According to DFT (PBEsol), PtSi2 (Fm-3m, No. 225) has a N(E) within ~0.4 eV of EF of 0.314 states/eV per atom and a largest normal-mode wavenumber at the simulation cell's Brillouin-zone center of 410.2 cm-1. At the hybrid DFT (HSE06) level, Sr2CoZnO2Se2 (P3m1) (-1% uniaxial strain along [11-20]) (remark: not the ground state) shows a maximum site-projected spin moment of 2.464 μ_B, a strain-induced change in total energy of 0.540 meV per atom and a uniaxial stress (+ tensile, − compressive) of -0.838 GPa. At the hybrid DFT (HSE06) level, PbGe3 (P-4m2) (remark: doubtful: it includes the strain energy of another functional's geometry) shows a ΔHf of 0.2 eV atom⁻¹. At the DFT (LDA) level, Rb2AuF (R-3m, No. 166) shows a hole effective mass mh* harmonically averaged over directions of 2.006 m_0. According to DFT (r2SCAN), Si6GeSn5 (P3m1, No. 156) has a volume per atom of 26 A^3/atom. At the DFT (PBEsol) level, Nb2C (P42/mnm, No. 136) shows a ρ × λ parallel to the c axis of 10.19 10⁻¹⁶ Ω m². According to DFT (PBEsol), Rb2HgSe2 (I4/mmm, No. 139) (fixed K2HgSe2 cell) has a mean electronic dielectric constant ε∞ of 3.793 and a static refractive index n(0) averaged over directions of 1.948. At the r2SCAN+rVV10 level, hexagonal Ni3Sn ((10-10)-plane biaxial strain: -1.6%) shows a volume per atom of 12 A^3/atom. In experiments on unstrained Ni3Sn (P63/mmc), the volume is 12.89 Å³/atom (diffraction). At the hybrid DFT (HSE06) level, TiVW (P4/nmm, No. 129) shows a ΔHf of 0.0 eV atom⁻¹. According to SevenNet-0+D3(BJ) (machine-learned potential), In2Ga2Se3Te (Cm, No. 8) ((100)-plane biaxial strain: -1%) has a wavenumber of the lowest-lying optical phonon at the Brillouin zone centre (negative if imaginary) of 31.20 cm-1. According to DFT (r2SCAN), cubic MgTi2O4 (uniaxially strained by +1% along [001]) has a volume per atom of 11 A^3/atom. At the DFT (r2SCAN) level, Mg3BeO4 (Cm, No. 8) shows an average distance from Be to its 4 nearest neighbors of 1.765 Å and an average distance from Mg to its 4 nearest neighbors of 1.954 Å. According to PBEsol+DMFT, 3R-MoSe2 (R3m, No. 160) (uniaxially strained by +1.5% along [11-20]) has a maximum dynamically screened moment of a d shell in the paramagnetic state of 0.000 μ_B and a largest instantaneous d-shell magnetic moment of 1.760 μ_B. At the AM05 level, ZrRhAuZn (I-4m2, No. 119) (remark: doubtful: the average over energy may be far from the value at the Fermi level itself, and can even change the other way) shows a N(E) within ~0.2 eV of EF of 0.588 states/eV per atom. At the DFT (PBEsol) level, Ba2CaS3 (P-3m1, No. 164) shows a mean electronic dielectric constant ε∞ of 5.162, a static refractive index n(0) averaged over directions of 2.272 and an optical birefringence (extraordinary minus ordinary) of 0.016. At the DFT (r2SCAN) level, PdAl2 (Fm-3m, No. 225) (remark: without LO-TO splitting) shows a highest Γ-point phonon frequency of 280 cm-1.